[HSE06] Li3RuO3 (P1): calculated lowest direct bandgap = 1.81 eV
[HSE06] VLiK2O4 (I-4): calculated lowest direct bandgap = 5.65 eV
[HSE06] elpasolite K2NaScF6 (Fm-3m): calculated lowest direct bandgap = 9.01 eV, D_calc = 2.80 g/cm³, decomposition energy ΔE_d (compound minus competing phases) = 5 meV/atom
[HSE06] ZrAl2MgN4 (R3m): calculated lowest direct bandgap = 2.36 eV
[HSE06] K4Au3I (R-3m): calculated lowest direct bandgap = 2.34 eV
[HSE06] CuAuO (I4/mmm): calculated lowest direct bandgap = 2.40 eV, D_calc = 9.38 g/cm³, decomposition energy ΔE_d (compound minus competing phases) = 405 meV/atom
[r2SCAN] VNaO3 (P4mm): calculated lowest direct bandgap = 1.41 eV [experimental value: VNaO3 (C2/c): band gap 3.1 eV (powder, 295 K, diffuse reflectance)]
[HSE06] PbS2O7 (P-1): calculated lowest direct bandgap = 6.61 eV